First-principles data

[r2SCAN+D4] C2H4N2S2 in P21/c: average electron effective mass = 1.19 m₀
[r2SCAN+rVV10] Hf4ZrSe8Te2 in P3m1: length of lattice vector a = 3.797 Å, lattice parameter c = 31.68 Å, volumetric mass density = 7.104 g/cc, mean nearest-neighbour (NN) spacing = 2.700 Å
[optB88-vdW] MnRh2Ge4 in P4/mmm (remark: doubtful: it includes the strain energy of another functional's geometry): formation energy = -0.05 eV per atom
[CHGNet 0.3.0 (machine-learned potential)] Heusler FeCo2Ge in Fm-3m, -1% biaxial strain in the (001) plane: volume = 11.7 Å³/atom
[DFT (PBEsol)] kotulskite (palladium monotelluride): Debye characteristic temperature from elastic data = 195.9 K [observed: Debye temperature = 213 K (NiAs-type hexagonal, single crystal, calorimetric, low-temperature specific heat)]
[DFT-LDA] CdHfN2 in P3m1, no. 156: average electron effective mass = 0.23 m₀
[r2SCAN+D3(BJ)] Sn3Pt2Se10 in P-3m1, no. 164, +2% equibiaxial strain in (0001), other strain components zero: mean nearest-neighbour (NN) spacing = 2.653 Å, shortest Sn–neighbor distance in the first coordination shell = 2.723 Å, distance from Sn to its farthest first-shell neighbor = 2.729 Å
[DFT (r2SCAN)] Cs3K3P2 in R-3m, no. 166: formation energy = -0.14 eV per atom
[hybrid DFT (HSE06)] Cd2Hg2ZnSe5 in I-4m2, no. 119, -1% axial strain in the [001] direction: mean transverse strain ε_trans = 0.422 %
[r2SCAN+rVV10] YScAu2Si2 in P3m1, no. 156 (remark: doubtful: it includes the strain energy of another functional's geometry): formation energy = -0.87 eV per atom
[hybrid DFT (HSE06)] K6OSe2 in P-3m1, no. 164: formation energy = -1.11 eV per atom
[DFT (r2SCAN)] Na4Cr2O5 in Fddd, no. 70: magnetization M = 0.00 μB/atom
[DFT (PBEsol)] Sr3Ga2Cu2O5Se2 in I4/mmm, -0.5% uniaxial strain along [100]: volume = 14.7 Å³/atom
[AM05] Ca2AgAuAs2 in P-6m2, no. 187: DOS near E_F (about ±0.2 eV) = 0.048 states/eV per atom
[PET-OMat-S (machine-learned potential)] ZrHf3Si3Ge in Pm, no. 6: bulk modulus = 141 GPa
[DFT (PBEsol)] BaCdSn2O6 in R32, no. 155 (remark: without LO-TO splitting): highest-frequency Γ mode without LO–TO splitting = 727 cm⁻¹
[DFT (PBEsol)] V2Cr4C3N3 in P3m1: elastic stiffness constant C33 = 884.5 GPa, elastic stiffness constant C44 = 266.0 GPa, polycrystalline Poisson's ratio ν (Hill average) = 0.218, v_L (polycrystal) = 10.31 km/s, polycrystalline transverse sound velocity = 6.188 km/s, Debye characteristic temperature from elastic data = 1013 K
[optPBE-vdW] ScPt2Zn2 in P4/mmm: DOS near E_F (about ±0.2 eV) = 0.553 states/eV per atom
[PBEsol+SOC] WV3S4Te4 in P-6m2, no. 187: magnetization M = 0.21 μB/atom
[rev-vdW-DF2] C6H4ClNO in P21, no. 4, ε_biax = +1% in the (100) plane (remark: doubtful): harmonic average of the effective mass of holes over crystal directions = 3.182 m₀
[DFT-LDA] C15 NbCo2 in Fd-3m (remark: doubtful: the average over energy may be far from the value at the Fermi level itself, and can even change the other way): DOS near E_F (about ±0.2 eV) = 1.505 states/eV per atom
[r2SCAN+SOC] Zn2Ga3AlIn2 in Immm, no. 71: volume = 18.8 Å³/atom
[MACE-MPA-0 (machine-learned potential)] Pb2SeS in P4/mmm, no. 123, ε_biax = -1.5% in the (001) plane: strain energy per atom = 4.968 meV/atom, mean in-plane stress (negative in compression) = -1.919 GPa
[GAM] CH2N4 in P1: average electron effective mass = 2.04 m₀
[r2SCAN+D3(BJ)] MgCu2F12 in P-4m2: harmonic average of the effective mass of holes over crystal directions = 1.948 m₀
[DFT (PBEsol)] Ti2SiCrC4 in P3m1: magnetization M = 0.20 μB/atom
[DFT (PBEsol)] Ce2CuRuSi2 in P-4m2, no. 115: volume = 18.5 Å³/atom
[DD-r2SCANH] KFeF6 in R-3 (remark: doubtful: the result may have an error that comes from the set-up or the analysis): optical transition energy (median) = 9.043 eV
[MACE-MPA-0 (machine-learned potential)] Hg2Cd2SeTe3 in P3m1, no. 156: formation energy = -0.34 eV per atom
[DFT-LDA] Ga3AlBSb5 in R3m, no. 160: DOS near E_F (about ±0.2 eV) = 0.033 states/eV per atom
[MACE-MPA-0 (machine-learned potential)] In5N4P in I-4m2, no. 119: volume = 17.9 Å³/atom
[hybrid DFT (HSE06)] Rb2ScAlF4Cl4 in I4/mmm, no. 139: calculated VBM–CBM gap = 6.10 eV